At the MACE-MPA-0 (machine-learned potential) level, intermetallic MgY2Ni (Cmmm) shows a mean atomic volume of 23.6 Å³/atom.
At the r²SCAN+rVV10+SOC level, BiSeCl (Pmmn) shows a mean atomic volume of 29.8 Å³/atom.
According to r²SCAN+SOC, NbWVC3 (Cm) has a mean atomic volume of 10.5 Å³/atom.
According to vdW-DF-C09, barium metaantimonate (P4/mmm) (ε_biax = +2% in the (001) plane) has a mean atomic volume of 15.4 Å³/atom. As measured, unstrained BaSb2O6 (P-31m) has a volume of 15.59 Å³/atom (294 K, diffraction).
According to r²SCAN, Sn2Ge2STe3 (R3m) has a mean atomic volume of 28.7 Å³/atom.
At the r²SCAN level, Sr2AuSb (Fm-3m) shows a mean atomic volume of 30.7 Å³/atom.
At the Tersoff (force field) level, ordered Si0.5Ge0.5 (P2_1) (under uniaxial strain of -1% in the [100] direction) shows a mean atomic volume of 19.7 Å³/atom.
According to r²SCAN, intermetallic HgPdAu6 (I4/mmm) has a mean atomic volume of 17.5 Å³/atom.
According to SevenNet-0 (machine-learned potential), barium iridium rhodium oxide (BaIrRhO6) (P312) has a mean atomic volume of 15.5 Å³/atom.
According to r²SCAN, MgZr2Rh (P4mm) (+1.5% uniaxial strain along [110]) has a mean atomic volume of 19.8 Å³/atom.
At the AM05 level, Mg2Cd3S5 (R3m) (+0.75% biaxial strain in the (0001) plane) shows a mean atomic volume of 24.6 Å³/atom.
According to r²SCAN, AgCuZnGeTe4 (I-4) (+1.5% biaxial strain in the (001) plane) has a mean atomic volume of 29.2 Å³/atom.
At the GGA-PBEsol level, Sr2P (Pnnm) shows a mean atomic volume of 37.7 Å³/atom.
According to GFN1-xTB (tight binding), In3Al2P3As2 (Imm2) (ε_biax = -2% in the (001) plane) has a mean atomic volume of 24.3 Å³/atom.
At the r²SCAN+SOC level, intermetallic La2LuY3Bi6 (C2/m) shows a mean atomic volume of 32.9 Å³/atom.
According to EAM (force field), intermetallic ZrNiCuAl (F-43m) has a mean atomic volume of 15.0 Å³/atom.
According to r²SCAN, Hg5ZnSe2Te4 (P3m1) has a mean atomic volume of 32.3 Å³/atom.
According to SOGGA, Al4P3Sb (R3m) has a mean atomic volume of 22.2 Å³/atom.
At the SCAN+rVV10 level, BaB2ZrS3O3 (P1) shows a mean atomic volume of 17.5 Å³/atom.
According to HSE, thallium cadmium rhodium chloride (TlCdRhCl6) (P312) (ε_biax = +0.5% in the (10-10) plane) has a mean atomic volume of 29.5 Å³/atom.
At the mBEEF level, intermetallic Mo7Au (P4/mmm) shows a mean atomic volume of 15.5 Å³/atom.
According to N12, iron silicide (Fe5Si) (C2/m) has a mean atomic volume of 10.8 Å³/atom.
At the r²SCAN level, CsRbLi2Hg2S4 (Cmm2) shows a mean atomic volume of 27.1 Å³/atom.
At the r²SCAN level, BaMgB2O5 (C2) (ε_biax = +1% in the (100) plane) shows a mean atomic volume of 13.3 Å³/atom.
According to r²SCAN, MgGa2GeN4 (I-42m) (under uniaxial strain of -1% in the [001] direction) has a mean atomic volume of 11.5 Å³/atom.
At the MS2 level, intermetallic ZrAuAl5 (P4/mmm) shows a mean atomic volume of 17.7 Å³/atom.
According to vdW-DF2, CdI2-type nickel(IV) oxide (under uniaxial strain of -1.6% in the [1-100] direction) (remark: doubtful: it relaxed to a cell whose proportions differ from the given one's by over 8%) has a mean atomic volume of 10.6 Å³/atom.
At the MACE-MPA-0 (machine-learned potential) level, HgBe3S3Se (R3m) shows a mean atomic volume of 17.9 Å³/atom.
According to PET-MAD-S 1.6 (machine-learned potential), intermetallic ZrTiSn (P4/nmm) has a mean atomic volume of 21.2 Å³/atom.
At the DFT-LDA level, Cu2Sc2STe3 (C2) (ε_biax = +0.5% in the (100) plane) shows a mean atomic volume of 21.9 Å³/atom.
According to LAK, intermetallic NbRu5 (P-62m) has a mean atomic volume of 14.9 Å³/atom.
According to SCAN, scandium tin oxide (Sc3SnO) (Pm-3m) has a mean atomic volume of 17.5 Å³/atom.